{"formula": "alpha-Sr2VO4", "xc": "DFT-r2SCAN", "average volume per atom [A^3/atom]": 13.1, "measured": "volume 13.22 Å³/atom (diffraction)"}
{"formula": "Mg1 O6 Zn5", "sg": "C2", "xc": "SevenNet-0+D3(BJ) (machine-learned potential)", "average volume per atom [A^3/atom]": 12.1}
{"formula": "Ag1 Al8 Au1 Cu2", "sg": "C222", "xc": "EAM (force field)", "remark": "doubtful: it relaxed to a cell whose proportions differ from the given one's by over 8%", "average volume per atom [A^3/atom]": 17.3}
{"formula": "Co2 Ni1 S2 Sn2", "sg": "C2/m", "xc": "DFT-PBE", "remark": "doubtful", "average volume per atom [A^3/atom]": 16.6}
{"formula": "Al1 Ga1 P1 Sb1", "sg": "P3m1", "xc": "PET-OMAD-S (machine-learned potential)", "average volume per atom [A^3/atom]": 24.4}
{"formula": "Ca6 O2 Pb1 Sn1", "sg": "Fm-3m", "xc": "DFT-PBE", "average volume per atom [A^3/atom]": 22.9}
{"formula": "Cr1 Mo1 O5 S1", "sg": "Pm", "xc": "PET-OMat-S+D3(BJ) (machine-learned potential)", "average volume per atom [A^3/atom]": 17.1}
{"formula": "Al2 As1 P1", "sg": "P-4m2", "xc": "GFN1-xTB (tight binding)", "average volume per atom [A^3/atom]": 21.4}
{"formula": "Nb3W3C5", "sg": "Cm", "xc": "DFT-PBEsol", "average volume per atom [A^3/atom]": 11.4}
{"formula": "Hf1 O2", "sg": "P42/nmc", "xc": "DFT-PBEsol", "average volume per atom [A^3/atom]": 10.9, "measured": "Hf1 O2 (P21/c): volume 11.53 Å³/atom (diffraction)"}
{"formula": "zinc-blende SiGe", "xc": "DFT (LDA)", "average volume per atom [A^3/atom]": 20.6}
{"formula": "Cl1 P1 Zr1", "sg": "P3m1", "xc": "PBE+D3(BJ)", "average volume per atom [A^3/atom]": 22.9}
{"formula": "Ga1 In1 O3", "sg": "R3c", "xc": "MACE-MPA-0+D3(BJ) (machine-learned potential)", "average volume per atom [A^3/atom]": 11.2, "measured": "Ga1 In1 O3 (P63/mmc): volume 11.42 Å³/atom (diffraction)"}
{"formula": "C6 Hf1 Si3 Ti2", "sg": "Cm", "xc": "DFT-PBE", "average volume per atom [A^3/atom]": 12.4}
{"formula": "Al2 Ga1 Lu1 O6", "sg": "R3", "xc": "DFT-PBEsol", "average volume per atom [A^3/atom]": 10.1}
{"formula": "As1 Au5", "sg": "R32", "xc": "PET-OMAD-S (machine-learned potential)", "average volume per atom [A^3/atom]": 17.2}